formula	space group	theory	remark	highest Γ-point phonon frequency [cm-1]	expt.
K$_3$HSe$_2$O$_8$ (tripotassium hydrogen diselenate)	C2/c, #15	r²SCAN	has imaginary modes; without LO-TO splitting	1612	-
rhombohedral chromium(III) bromide	-	r²SCAN+U+rVV10	without LO-TO splitting	306	highest zone-centre phonon = 278 cm⁻¹ (rhombohedral BiI3 type, single crystal, Raman spectroscopy)
SrFe$_2$As$_2$ (Sr-122)	I4/mmm, #139	r²SCAN	without LO-TO splitting	270	highest zone-centre phonon = 264 cm⁻¹ (tetragonal ThCr2Si2 type, 300 K, polarized Raman scattering)
Ba5Ta4O15	P-3m1	r²SCAN	without LO-TO splitting	863	-